Calculated properties

cubic Co3 Ni1 [Pm$\bar{3}$m]; LAK; average volume per atom 11.4 Å³/atom
trigonal Bi1 I6 K1 Sr1 [P312]; r2SCAN+SOC; average volume per atom 49.0 Å³/atom
Sc2GaAlN4 [C2/m]; r2SCAN+rVV10; average volume per atom 10.1 Å³/atom
Ta3N5 [Cmcm]; DFT-PBEsol; average volume per atom 12.7 Å³/atom; vs measured: volume 12.73 Å³/atom (diffraction)
orthorhombic Cs2 Pb1 Sb2 [Ibam]; HISS; average volume per atom 49.0 Å³/atom
rhombohedral vanadium aluminium carbide [R3m]; DFT-r2SCAN; average volume per atom 11.8 Å³/atom
rhombohedral Au1 Cs3 K2 Sb2 [R$\bar{3}$m]; DFT-r2SCAN; average volume per atom 41.4 Å³/atom
trigonal As1 Ga1 In2 Sb2 [P3m1]; vdW-DF-C09; average volume per atom 31.1 Å³/atom
triclinic Mg3 S4 Te1 Zn2 [P1]; DFT-PBEsol; average volume per atom 22.8 Å³/atom
trigonal Al2 As3 B1 [P3m1], uniaxial [0001] strain of +1%; DFT (LDA); average volume per atom 19.4 Å³/atom
monoclinic Br1 Cl1 P2 Sr4 [P2/m]; DFT-r2SCAN; average volume per atom 31.1 Å³/atom
chalcopyrite ZnGeP2 [I-42d]; rev-vdW-DF2+U; average volume per atom 20.2 Å³/atom; vs measured: volume 20.05 Å³/atom (diffraction)
trigonal Cu2 Ga3 [P$\bar{3}$m1], uniaxial [0001] strain of +1.5%; DFT-r2SCAN; average volume per atom 15.0 Å³/atom
monoclinic Cu1 S2 Y1 [P2/m]; PET-OMAD-S (machine-learned potential); average volume per atom 19.7 Å³/atom; vs measured: Cu1 S2 Y1 (Pnma): volume 21.06 Å³/atom (diffraction)
rhombohedral Bi1 S3 Sc1 [R3c], uniaxial [1$\bar{1}$00] strain of +1.6%; DFT-HSE06; average volume per atom 24.1 Å³/atom
tetragonal Cu4 Sc1 Ti1 Zr6 [I4mm], ε$_{biax}$ = -2.4% in the (001) plane; SevenNet-l3i5 (machine-learned potential); average volume per atom 18.7 Å³/atom